DFT results

[hybrid DFT (HSE06)] Cs3Tl2GaO6 (C2/m): minimum first-shell coordination distance d_min of Cs = 2.938 Å, largest Cs–ligand distance in the first coordination shell = 3.435 Å
[DFT-PBEsol] rhombohedral CdS (R3m, No. 160), +3% uniaxial strain along [1-100]: hole effective mass mh* harmonically averaged over directions = 0.310 m₀, energy relative to the unstrained structure = 3.298 meV atom⁻¹, applied uniaxial stress (σ > 0 for tension) = 1.550 GPa; vs experiment: unstrained CdS (P63mc): hole mass = 0.8 m_e (300 K)
[DFT-PBEsol] Cr7Ga3 (C2/m) (remark: doubtful): net magnetization = 0.2 μB per atom
[DFT-PBEsol] rhombohedral Mg3BeS2Se2 (R3m, No. 160): mean atomic volume = 22 Å^3/atom
[DFT-PBEsol] rhombohedral Pd3Rh2 (R-3m, No. 166), at 6 GPa: mean atomic volume = 14 Å^3/atom
[DFT-PBEsol] monoclinic Al5Cu2NiCo2 (Cm, No. 8): electronic density of states near the Fermi level (within about 0.2 eV) = 0.543 states/eV per atom
[r2SCAN+SOC] orthorhombic AlGaO3 (Cmcm, No. 63): calculated energy gap = 3.6 eV; vs experiment: AlGaO3 (alloy, R-3c): band gap = 6.45 eV (film, XPS energy-loss onset)
[DFT-PBEsol] tetragonal Co2LiSbSe4 (I-42m, No. 121): ΔHf = -0.2 eV atom⁻¹
[PET-OMat-S (machine-learned potential)] monoclinic Zn2PtPd3Ca4 (C2, No. 5): mean atomic volume = 22 Å^3/atom
[DFT-PBEsol] monoclinic NbW2ZrC4 (C2/m, No. 12): calculated energy gap = 0.0 eV
[DFT-PBEsol] tetragonal AgLuS2 (I4_1md, No. 109): ΔHf = -1.3 eV atom⁻¹
[HSE12s] rhombohedral Ga3N2As (R32, No. 155): calculated energy gap = 2.5 eV
[HSE06+D3] tetragonal NICl6 (P-42_1m, No. 113): mean atomic volume = 31 Å^3/atom
[HSE06+D3] monoclinic C10H10O2S2 (C2/c, No. 15): calculated smallest valence-to-conduction band gap at the same k-point = 4.784 eV, hole effective mass mh* harmonically averaged over directions = 3.832 m₀
[r2SCANh] La2C2As4ClF (Pm): calculated smallest valence-to-conduction band gap at the same k-point = 1.517 eV
[hybrid DFT (HSE06)] rhombohedral ZnPb3STe3 (R3m, No. 160), on the lattice of Hg3ZnSTe3: calculated energy gap = 0.0 eV
[r2SCAN+rVV10+SOC] trigonal In6Sr2Si (P-3m1, No. 164): electronic density of states near the Fermi level (within about 0.2 eV) = 0.405 states/eV per atom
[hybrid DFT (HSE06)] Ir2AgRh3Ni2Al8 (Amm2): calculated energy gap = 0.0 eV
[hybrid DFT (HSE06)] trigonal PtCo6Ge4 (P3m1, No. 156), +3% biaxial strain in the (0001) plane, other dimensions held (remark: doubtful: this method may have relaxed the cell to another structure than the given one): net magnetization = 0.9 μB per atom
[BEEF-vdW] monoclinic Rh3Co8 (C2/m, No. 12) (remark: doubtful: it includes the strain energy of another functional's geometry): ΔHf = 0.1 eV atom⁻¹
[hybrid DFT (HSE06)] Nb2O5 (Pmma): calculated energy gap = 2.7 eV; vs experiment: Nb2O5 (phase not stated): band gap = 3.4 eV (approximate)
[rVV10] rhombohedral La2GeBr2 (R-3m, No. 166) (remark: without LO-TO splitting): highest optical phonon frequency at Γ = 177 cm-1
[PET-OMAD-S (machine-learned potential)] trigonal Mg2SiO4 (P-3m1, No. 164), -1.5% uniaxial strain along [1-100]: mean atomic volume = 10 Å^3/atom; vs experiment: unstrained Mg2SiO4 (Pnma): volume = 10.33 Å³/atom (298 K, diffraction)
[DFT (r2SCAN)] monoclinic Ag5Se2Cl (C2/m, No. 12): ΔHf = -0.2 eV atom⁻¹